DFT results

Compound	Symmetry	Method	Remark	ΔE$_{f}$ [eV/atom]	measured
Ag$_{2}$SnSe$_{2}$Te	Cmc2$_{1}$	DFT (r2SCAN)	-	-0.24	-
MgNi$_{3}$S$_{4}$	P$\bar{4}$3m	optB88-vdW	-	-0.49	-
IrSi2	Pnnm	GAM	-	-0.24	-
D022 niobium trialuminide	-	OFR2	-	-0.45	-
MoNiCu$_{2}$	P4mm	r2SCAN-L	-	0.07	-
Sr$_{2}$La$_{2}$O$_{2}$S$_{3}$	C2/m	vdW-DF	-	-2.85	-
Ba2Rh	P-3m1	PET-OMAD-S (machine-learned potential)	-	-0.06	-
Ba$_{2}$MgSeO$_{6}$	Fm$\bar{3}$m	DFT (r2SCAN)	-	-2.24	-
LaPdNiZn	R3m	DFT (LDA)	-	-0.52	-
Ga4As2PSb	I-4	hybrid DFT (HSE06)	-	-0.39	-
Na$_{2}$CuRhCl$_{6}$	R3	PET-OMat-S+D3(BJ) (machine-learned potential)	doubtful: it relaxed to a cell whose proportions differ from the given one's by over 8%	-1.28	-
MgCdSn2P4	I-4	PET-OMat-S+D3(BJ) (machine-learned potential)	-	-0.19	-
Sc$_{2}$CuIn	P4/mmm	DFT (r2SCAN)	-	-0.43	-
MgAl$_{2}$Se$_{4}$	P$\bar{4}$2m	DFT (r2SCAN)	-	-1.15	-
B33 HfPt	-	OFR2	doubtful: it includes the strain energy of another functional's geometry	-1.18	formation enthalpy -226 kJ/mol, or -1.171 eV/atom (experimental value quoted from Gachon et al.)
TiLi$_{2}$	P6/mmm	BEEF-vdW	-	0.35	-